Relaxed structures from a DFT study of InSb (F-43m) with Zn on 3.12% of the In sites (4.5×10²⁰ cm⁻³); periodic array of neutral dopants, at the undoped r2SCAN+rVV10 lattice

They can include metastable forms, forms that only their symmetry keeps from distorting, and reference structures, such as a clean host or a free molecule. Many lattices were held, and may come from another functional.

A doped cell (31 In, 32 Sb and 1 Zn atoms), relaxed in r2SCAN on the undoped crystal's lattice:
64
Lattice="13.0415 0 0 0 13.0415 0 0 0 13.0415" pbc="T T T"
In 6.523 -0.001 0
In 3.222 3.22 0.026
In 0 6.519 -0.001
In 6.523 6.518 -0.001
In 9.822 9.819 0.026
Zn 0.002 13.039 0.002
Sb 1.535 1.531 1.53
Sb 11.51 11.506 1.531
Sb 8.166 1.626 1.629
Sb 4.881 4.878 1.622
Sb 11.415 4.876 1.628
Sb 1.63 8.161 1.627
Sb 8.163 8.16 1.621
Sb 4.879 11.411 1.626
In 3.222 0.028 3.218
In 0.033 3.219 3.22
In 13.013 9.818 3.219
In 9.823 13.008 3.221
In 6.522 3.253 3.254
In 3.256 6.519 3.254
In 9.787 6.519 3.254
In 6.522 9.785 3.253
Sb 4.881 1.621 4.878
Sb 11.415 1.627 4.877
Sb 1.625 4.878 4.88
Sb 8.153 4.888 4.887
Sb 4.89 8.151 4.887
Sb 11.419 8.16 4.879
Sb 1.629 11.412 4.876
Sb 8.163 11.416 4.879
In 0.001 -0.001 6.52
In 3.256 3.252 6.521
In 9.787 3.254 6.519
In 0 6.519 6.519
In 6.521 6.519 6.52
In 3.255 9.785 6.518
In 9.788 9.784 6.52
In 6.522 13.04 6.519
Sb 1.63 1.625 8.163
Sb 8.162 1.622 8.16
Sb 4.89 4.887 8.152
Sb 11.419 4.878 8.16
Sb 8.154 8.15 8.152
Sb 1.624 8.16 8.159
Sb 4.881 11.416 8.16
Sb 11.413 11.412 8.162
In 9.822 0.03 9.82
In 13.013 3.218 9.819
In 6.522 3.254 9.786
In 3.256 6.52 9.784
In 9.787 6.518 9.786
In 0.031 9.82 9.818
In 6.523 9.785 9.785
In 3.223 13.008 9.82
Sb 4.88 1.626 11.412
Sb 1.629 4.877 11.411
Sb 8.164 4.876 11.418
Sb 4.883 8.158 11.416
Sb 11.415 8.161 11.411
Sb 8.164 11.412 11.411
Sb 11.512 1.529 11.509
Sb 1.533 11.507 11.509
In 9.824 3.217 13.012
In 3.223 9.817 13.008
